Computed values

Q: What does HSE06@PBE give for SnSi₅C₆ (No. 156)?
A: The computed max. energy gap near E_F is 1.591 eV and the computed ε(lowest unoccupied) − ε(highest occupied) is 1.591 eV.

Q: What does HSE06@PBE give for a neutral In-site vacancy (4-fold site) in InGaO₃ (No. 8) (30-atom cell) (remark: doubtful)?
A: The computed max. energy gap near E_F is 0.964 eV.
When undoped InGaO3 (β-Ga2O3 type, C2/m) is measured, the band gap is 3.3 eV (approximate).

Task: estimate the r2SCAN+D3(BJ) result for γ-GaSe (No. 160) (under -1.5% of biaxial strain in the (0001) plane).
Answer: computed max. energy gap near E_F 1.479 eV and computed ε(lowest unoccupied) − ε(highest occupied) 1.479 eV
In the lab, unstrained GaSe (R3m) shows a band gap of 2.0 eV.

Q: What does vdW-DF-cx give for 2H-MoSe₂ (No. 194)?
A: The computed max. energy gap near E_F is 0.705 eV and the computed ε(lowest unoccupied) − ε(highest occupied) is 0.705 eV.
Measurements on it find a band gap of 1.06 eV (single crystal, indirect, photocurrent spectroscopy).